Computed values

formula, symmetry, system, theory, "computed direct gap Eg,dir [eV]", lab value
BiSbTe3, R3m, -, r2SCAN+D3(BJ), 0.472, -
GeSb2Se2Te2, R3m, "sheet, 1 layer", LDA, 0.838, -
In4P3As, Cm, "(010) surface, 6.3 Å film", HSE06@PBE, 1.894, -
4H-SnS2, P63mc, "2D slab, 1 monolayer", PBE+D3(BJ), 1.850, bulk SnS2 (P-3m1): smallest direct gap = 2.88 eV (optical measurement)
Li3AgCl3Br, I4mm, "(100) surface, 5.2 Å film", HSE03, 4.844, -
ZnSiCS, -, "film, in (11-20) orientation,, ca. 8 Å thick, in the ordered crystal's own setting, outermost S sites occupied by O", PBE, 0.537, -
β-Y2Si2O7(110), C2/m, t_film = 10.7 Å, PBE0@PBE, 6.709, -
Hf3S5Se, R3, "sheet, 2 layers", HSE06@PBE, 2.528, "bulk Hf3S5Se (alloy, P-3m1): band gap = 1.73 eV (300 K, optical absorption edge)"
In2BAs3(11-20), P3m1, t_film = 6.1 Å, PBE+D3(BJ), 0.480, -
Y2Hf2O7(010), C2/m, t_film = 14.1 Å, LDA, 3.739, -
CdCl2, R-3m, "2D slab, 3 ML", r2SCAN+D3(BJ), 4.368, "bulk CdCl2 (R-3m): band gap = 6.4 eV (single crystal, near-normal-incidence reflectance)"
TiSSe, R3m, "2D slab, 2 ML", r2SCAN+rVV10, 1.079, -
Y3AlO6, Cm, -, revPBE, 4.125, -
MgCd3S2Te2(11-20), R3m, t_film = 6.5 Å, r2SCAN, 2.128, -
MgZnSe2, P3m1, -, PBEsol, 1.571, -
SnGeO4, I41md, -, LDA, 1.065, -